1. ZnCoMnTe3 (Imm2), transition: Néel: r2SCAN linear response paramagnetic Curie temperature θp from linear-response theory -449 K, magnon bandwidth from linear-response theory 71 meV, spin-wave velocity (linear response) 19.7 km/s
2. double perovskite Cs2NaInBr6: DFT (r2SCAN) atomic volume 34.9 A^3/atom
3. Gd3Nb2N6 (I4/mmm): DFT (r2SCAN) largest local moment 6.92 μ_B, magnetization 0.00 T, abs((N_↑ − N_↓)/(N_↑ + N_↓)) at EF 0.0 %, energy change from FM to the most stable non-FM ordering -2 meV per magnetic atom
4. Tm2Pd3Si5 (Ibam): DFT (PBE) formation energy per atom -0.76 eV per atom
5. L12 Mn3Rh (Pm-3m): r2SCAN with spin-orbit coupling in second variation r2SCAN m_orb at the site with the largest local moment 0.011 μ_B
6. Sc3Bi (Pm-3m): DFT (r2SCAN) B0 65 GPa
7. Y4Hf3O12 (P-1): DFT (PBE) formation energy per atom -3.55 eV per atom
8. BaMo2O4 (P21/m): r2SCAN+U atomic volume 15.6 A^3/atom
9. Na2(OH)2·3H2O (P2): r2SCAN+rVV10 formation energy per atom -1.22 eV per atom
10. YFe4Al8 (I4/mmm): DFT (PBE) formation energy per atom -0.43 eV per atom
11. Ta6Cu4Al3 (C2/m): DFT (PBE) ρ_calc 11.90 g cm⁻³, energy relative to competing phases -23 meV/atom, cohesive energy per atom 5.85 eV per atom, density of states at the Fermi energy 0.60 per eV per atom
12. B2 MgAu (Pm-3m): DFT (r2SCAN) ρ_calc 10.50 g cm⁻³, cohesive energy per atom 3.18 eV per atom, density of states at the Fermi energy 0.27 per eV per atom
13. LuGeCl7 (P-3): DD-RSH-CAM with spin-orbit coupling computed difference between the lowest direct and fundamental band gaps (E_dir − Eg) in DD-RSH-CAM 0.00 eV
14. BiMn3F12 (R-3): DFT (PBE) ρ_calc 3.78 g cm⁻³, cohesive energy per atom 4.17 eV per atom
15. Eu2MoO6 (I-42m): DFT (r2SCAN) (remark: the magnetic order is undecided) largest local moment 5.96 μ_B, magnetization 1.04 T, energy change from FM to the most stable non-FM ordering 0.0 meV per magnetic atom
16. K2NiF4-type Sr2HfO4: hybrid DFT (HSE06) computed VBM–CBM gap 5.27 eV
17. BaFe2S3 (Cmcm): DFT (PBEsol) atomic volume 18.8 A^3/atom [experiment: volume 21.70 Å³/atom (diffraction)]
18. SmPtIn (P-62m): DFT (PBE) atomic volume 22.9 A^3/atom
19. TiO2 (Im-3m): DFT (PBE) total magnetic moment per atom 0.00 μB/atom
20. Co2VO5 (C2/c): r2SCAN+U formation energy per atom -1.68 eV per atom
21. Cs3(B12H12)Br (R-3m): DFT (r2SCAN) atomic volume 13.4 A^3/atom
22. pyrochlore lutetium hafnate (Fd-3m): hybrid DFT (HSE06) computed Eg (direct) 4.29 eV, computed Eg^SOC 4.23 eV, ρ_calc 9.72 g cm⁻³, energy relative to competing phases 80 meV/atom [experiment: Lu2Hf2O7 (disordered fluorite, Fm-3m): density 9.4 g/cm³ (approximate value)]
23. GaGe2IBr6 (P-1): r2SCAN+D4 ρ_calc 4.05 g cm⁻³, energy relative to competing phases 13 meV/atom
24. Cs2HBr (P4/mmm): r2SCAN+rVV10 total magnetic moment per atom 0.00 μB/atom
25. CaCoPH (P4/nmm): DFT (r2SCAN) (remark: the magnetic order is undecided) largest local moment 0.49 μ_B, magnetization 0.09 T, abs((N_↑ − N_↓)/(N_↑ + N_↓)) at EF 37 %, energy change from FM to the most stable non-FM ordering 0.0 meV per magnetic atom
26. MoFeGa6 (P4_12_12): DFT (r2SCAN) formation energy per atom -0.05 eV per atom
27. Pd2CuSn (Fm-3m): DFT (r2SCAN) total magnetic moment per atom 0.00 μB/atom
28. antiperovskite Ba3SnO (Pm-3m), (211) surface: DFT (PBE) E_vac − EF 2.15 eV
29. Zr5Si2O4S4 (I4/mmm): DFT (PBE) elastic shear modulus 93 GPa, tensile modulus 231 GPa
30. CsCu2I3 (Cmcm): r2SCAN+rVV10 computed Eg (direct) 2.35 eV
31. fcc ruthenium monohydride: DFT (PBE) total magnetic moment per atom 0.00 μB/atom
32. KBiHf2O6 (Pmc2_1): DFT (PBE) formation energy per atom -2.63 eV per atom